Simulation summary

CsCu6P2 (space group #123) by a learned potential, harmonic, on a structure that the potential relaxed and DFT didn't => minimum optical mode frequency at Γ from a machine-learning force field (MLFF, imaginary modes negative) -12 cm⁻¹, highest Γ-point phonon frequency without LO-TO splitting (machine-learning potential) 362 cm⁻¹, lowest vibrational wavenumber among modes that double the unit cell (machine-learned force field, negative when imaginary) -11 cm⁻¹, wavenumber of the largest imaginary mode from a machine-learned force field (written as negative, 0 if absent) -12 cm⁻¹, maximum phonon frequency (machine-learning potential) 362 cm⁻¹
indium oxyhydroxide (space group #31) by optB86b-vdW => net spin moment 0.00 μ_B/atom
TiO2 (space group I4/mmm) by r²SCAN => volume per atom 11.9 Å^3/atom; vs expt.: TiO2 (P42/mnm): volume 10.41 Å³/atom (diffraction)
rubidium difluoroiodate (space group #4) by r2SCAN+rVV10 => net spin moment 0.00 μ_B/atom
Ti2Ga6SiC (space group #166) by PBEsol => enthalpy of formation -0.24 eV atom⁻¹
YIrP (space group #109) by r2SCAN, for the best-conducting or the mean polarisation => lowest plasmon energy for the most conductive or the average polarisation 18.46 eV
cadmium metavanadate (space group #12) by PBE0 => calculated VBM–CBM gap 5.07 eV
Sr3WO4F4 (space group I-42m) by r²SCAN => volume per atom 15.9 Å^3/atom